First-principles data

| compound | space group | theory | formation enthalpy [eV per atom] | experiment |
|---|---|---|---|---|
| CdI2-type manganese iodide | - | r2SCAN+rVV10 | -0.81 | formation enthalpy = -59 kcal/mol (298 K) |
| SrBi2Nb2O9 | Cmc21 | HSEsol | -2.40 | - |
| Pb5S2I6 | C2/m | PBE+D3 | -0.61 | - |
| ZrAu2 | I4/mmm | r2SCANh | -0.65 | - |
| lanthanum tritelluride | Cmcm | r2SCAN+rVV10 | -1.25 | - |
| 1:2 ordered perovskite barium magnesium tantalate | - | LDA | -3.39 | - |
| Cs2CuCl4 | Pnma | r2SCAN+D4 | -1.68 | - |
| tetragonal diplatinum silicide | - | PBE | -0.72 | formation enthalpy = -190 kJ/mol (298.15 K, calorimetry) |
| bismuth zinc oxyborate | Pba2 | MS2 | -1.80 | - |
| thorium oxytelluride | P4/nmm | LDA | -2.84 | - |
| Ba2HgS5 | Pnma | r2SCAN+rVV10, corrected for spin-orbit coupling | -1.38 | - |
| barium orthovanadate | R-3m | PBEsol | -2.95 | - |